Hg3CdSe4 (R3m), on the lattice of Hg3ZnSe4
functional: DFT (r2SCAN)
remark: without LO-TO splitting
highest phonon wavenumber at q = 0 (without LO–TO splitting): 200 cm^-1

Ga1 Ni1 W1 (P-62m)
functional: HSE03
mean density of states in a window of roughly ±0.2 eV centred on E_F: 0.764 states/eV per atom

Bi1 Mg3 N1 (Pm-3m)
functional: DFT (r2SCAN)
length of lattice vector a: 4.396 Å
D_calc: 5.785 g/cm3
avg. NN distance r_NN: 2.380 Å

Ca1 Cs1 P1 (P4/nmm), -0.5% biaxial strain in the (001) plane
functional: DFT (PBEsol)
lowest q = 0 optical phonon frequency ν_opt (minus sign if imaginary): 49.92 cm^-1
direction-averaged optical dielectric constant: 6.034
polarization-averaged long-wavelength refractive index: 2.457
optical birefringence (extraordinary minus ordinary): -0.004

Ti3Co (Immm), +1.5% shear strain between [100] and [001]
functional: DFT (PBEsol)
mean density of states in a window of roughly ±0.2 eV centred on E_F: 1.189 states/eV per atom
mean carrier speed at the Fermi energy: 2.424 10⁵ m/s
strain energy per atom: 0.668 meV atom⁻¹
σ_shear: 0.993 GPa

Fe1 Mn2 Ta3 (P4/mmm)
functional: DFT (PBEsol)
lowest q = 0 optical phonon frequency ν_opt (minus sign if imaginary): 80.14 cm^-1

Be1 O2 Zn1 (I-42d), +1.5% biaxial strain in the (100) plane
functional: PET-OMAD-S+D3(BJ) (machine-learned potential)
strain energy per atom: 2.579 meV atom⁻¹
average in-plane normal stress (+ tensile, − compressive): 3.056 GPa

ordered InTe0.25Se0.25S0.5 (R3m)
functional: HSE06+D3(BJ)
CBM effective mass: 0.13 m_0

Au3 Si1 Sr2 (Pmm2)
functional: hybrid DFT (HSE06)
formation energy from the elements: -0.63 eV per atom

Pb1 S2 Sn1 (P2_1/m)
functional: r²SCAN+rVV10+SOC
remark: doubtful: it includes the strain energy of another functional's geometry
formation energy from the elements: -0.58 eV per atom

Au2 Ti1 (I4/mmm), +2.4% biaxial strain in the (100) plane
functional: r²SCAN+D3(BJ)
mean density of states in a window of roughly ±0.2 eV centred on E_F: 0.436 states/eV per atom
mean carrier speed at the Fermi energy: 3.572 10⁵ m/s
degree of spin polarisation around E_F: 37.59 %
largest atomic spin magnetic moment: 0.527 Bohr magnetons

O8 Sn3 Ti1 (C222)
functional: DFT (r2SCAN)
K_0: 175 GPa

Cu3 Ti1 (Fm-3m)
functional: DFT (r2SCAN)
D_calc: 7.857 g/cm3
avg. NN distance r_NN: 2.539 Å
length of lattice vector a: 5.864 Å
Ti-site bond length averaged over the 12 nearest neighbours: 2.670 Å

ordered FrNaTe0.75Se0.25 (I4mm), +3% uniaxial strain along [110]
functional: DFT (r2SCAN)
calculated band-gap energy: 2.13 eV

Cs5K3S2Se2 (Cm), -1.2% uniaxial strain along [100]
functional: DFT (PBEsol)
strain energy per atom: 0.249 meV atom⁻¹
uniaxial stress (tension positive): -0.161 GPa

CsCl-type MnPd, +2.4% biaxial strain in the (001) plane
functional: DFT (PBEsol)
remark: not the ground state
calculated band-gap energy: 0.00 eV
lab value: unstrained MnPd (P4/mmm): band gap 0 eV (metallic, no gap)

Hf1 Mo3 (P4/mmm)
functional: PET-OMAD-S (machine-learned potential)
formation energy from the elements: -0.01 eV per atom

Al2 Cu3 Ni2 (C2/m)
functional: DFT (r2SCAN)
calculated band-gap energy: 0.00 eV

GeC (germanium carbide) (P-6m2)
functional: DFT (PBEsol)
lowest q = 0 optical phonon frequency ν_opt (minus sign if imaginary): 94.33 cm^-1

Co1 Ni4 Pd1 (F-43m)
functional: DFT (r2SCAN)
lowest q = 0 optical phonon frequency ν_opt (minus sign if imaginary): 20.59 cm^-1

chalcopyrite zinc germanium arsenide
functional: DFT (PBEsol)
volume: 22.4 A^3/atom
lab value: volume 22.40 Å³/atom (diffraction)

Al2 As2 Ga2 Ge1 Se1 (C2)
functional: AK13
remark: doubtful
CBM effective mass: 0.27 m_0

ordered Mg0.4Cd0.4Hg0.2S (Imm2)
functional: DFT (r2SCAN)
CBM effective mass: 0.21 m_0

K2NiF4-type Ba2RuO4 (I4/mmm)
functional: SevenNet-l3i5 (machine-learned potential)
lowest q = 0 optical phonon frequency ν_opt (minus sign if imaginary): 85.25 cm^-1